According to PET-OMat-S (machine-learned potential), GeSb2Sc2SnTe8 (C222) has a mean atomic volume of 32 Å^3/atom.
According to DFT-PBEsol, baddeleyite titanium dioxide (1 0 0) (14.1 Å slab) has a mean nearest-neighbor separation of 1.881 angstrom, a film thickness measured between the outermost atomic centers of 13.41 angstrom and a minimum nearest-neighbour distance of 1.776 angstrom.
At the DFT-PBEsol level, Al4As3Sb (Pmm2) shows a theoretical bandgap of 0.8 eV.
According to DFT-PBEsol, the (110) surface of MgZnSe2 (P4/mmm) (10.9 Å film) (remark: doubtful) has an electronic density of states near the Fermi level (within about 0.2 eV) of 0.084 states/eV per atom.
According to r2SCAN+D3(BJ), SSeSn (P6_3mc) has a unit-cell parameter a of 3.743 angstrom, a cell length c of 12.13 angstrom, a density of 5.181 g/cm³, a mean nearest-neighbor separation of 2.628 angstrom and an average layer spacing d_avg of 6.067 angstrom.
At the PBEsol+D3(BJ) level, AlGaInP3 (11-20) (P3m1) (4.0 Å slab) (remark: doubtful: it includes the strain energy of another functional's geometry) shows a γ_surf of 0.9 J/m².
At the PET-MAD-S 1.6 (machine-learned potential) level, the (001) surface of Ge2Si (C2/c) (12.9 Å film, hydrogen-capped) shows a surface energy referenced to the bulk and molecular H2 of 0.307 J/m².
At the SevenNet-l3i5 (machine-learned potential) level, a Cu_i^{×} center in A-lanthana (30-atom supercell, La-rich conditions) shows a defect formation energy of 3.5 eV.
According to DFT-PBEsol, FeNi2Zn (1 1 0) (Pmmm) (4.1 Å slab) has a γ_surf of 1.8 J/m².
In experiments on Ni (Fm-3m), the volume is 10.94 Å³/atom (diffraction). According to MACE-MPA-0 (machine-learned potential), fcc nickel has a mean atomic volume of 11 Å^3/atom.
At the DFT (LDA) level, monoclinic zirconium dioxide (0 0 1) (P2_1/c) (7.8 Å slab) shows a VBM depth below vacuum of 7.5 eV.
According to DFT-PBEsol, ordered Mg0.5Cd0.5Se (11-20) (R3m) (6.5 Å slab) (remark: doubtful: it includes the strain energy of another functional's geometry) has a γ_surf of 0.4 J/m².